[r²SCAN+D3(BJ)-ATM] YLuV2O8 (space group #119): static dielectric constant = 11
[DFT-PBEsol] ordered SrSn0.25Si0.5Ge0.25O3 (space group #1): static dielectric constant = 10
[DFT-PBEsol] ordered In0.8Al0.2As (space group #119), on the lattice of In4AlP5 (remark: doubtful): static dielectric constant = 14
[DFT-PBEsol] HgBe3S3Se (space group #160), +1% uniaxial strain along [11-20] (remark: doubtful): static dielectric constant = 11
[DFT-PBEsol] Mg4CdZnO6 (space group #12): static dielectric constant = 17
[DFT-r2SCAN] magnesium pyrovanadate (space group #2): static dielectric constant = 12; vs observed: static permittivity 10.5 (polycrystal, microwave dielectric measurement)
[DFT-r2SCAN] ordered K0.5Li0.5SnBr3 (space group #146): static dielectric constant = 14
[DFT-PBEsol] Y3InS6 (space group R3): static dielectric constant = 18